PBEsol predicts that Al4Ni2CoPt in Amm2 has a net magnetic moment μ of 0.05 μB/atom. PBEsol gives BaCaTi2O6 in Amm2 an average volume per atom of 12.1 Å³ per atom. PBEsol gives Al2CuIr in Cmme (-2.4% [010] uniaxial strain) an average volume per atom of 13.1 Å³ per atom. revTPSS predicts that SnCdTlKTe4 in I222 has an electron effective mass m* of 0.27 mₑ. PBE0-1/3 gives PtSrBr6 in R-3 (constrained to the SrNiBr6 lattice) a calculated lowest direct band-gap energy E_dir of 3.849 eV. r2SCAN gives Cu6Ni5Mn in Immm (at p = 6 GPa) an average volume per atom of 10.9 Å³ per atom. SevenNet-l3i5 (machine-learned potential) gives AgBa2B2O6 in C2/m a bulk elastic modulus of 60 GPa. r2SCAN predicts that Zn5Au in Amm2 has a reflectivity at 589 nm of 69.36 %, a refractive index at 589 nm of 3.543, an extinction coefficient k at 589 nm of 5.061 and an extinction coefficient k at 193 nm of 1.754. PET-MAD-S 1.6 (machine-learned potential) predicts that B6NP4As in P3m1 (at p = 2.5 GPa) has an average volume per atom of 11.0 Å³ per atom. HSE06 predicts that KNa3I4 in Cmmm has a calculated bandgap energy of 4.56 eV. WC gives B1 YN ((111) in-plane biaxial strain of -1.5%) (remark: doubtful: the gap is so narrow that the bands may be crossed or inverted) a calculated lowest direct band-gap energy E_dir of 0.365 eV. In the lab, unstrained YN (Fm-3m) shows a smallest direct gap of 1.45 eV (powder, optical absorption edge). revTPSS predicts that NbZrSe4 in P2/m (+3% [001] uniaxial strain) has a density of states within about 0.2 eV of the Fermi energy of 0.464 states/eV per atom. rev-vdW-DF2 predicts that SnTiZr2S8 in P-3m1 has a density of 3.864 g/cm3, an average nearest-neighbor distance of 2.539 Å, an a-axis length of 3.604 Å, a length of lattice vector c of 23.13 Å and an average of the 6 shortest interatomic distances from the Sn site of 2.572 Å. GW (G0W0 from HSE06) gives PbHgF6 in R-3 a calculated bandgap energy of 4.48 eV. r2SCAN+D3(BJ) predicts that BiI in F-43m has a density of 5.393 g/cm3, an average nearest-neighbor distance of 3.226 Å, an a-axis length of 7.451 Å and a minimum distance from Bi to any other atom of 3.226 Å. PBEsol predicts that Pd7AuAl8 in Cm has a density of states within about 0.4 eV of the Fermi energy of 0.374 states/eV per atom.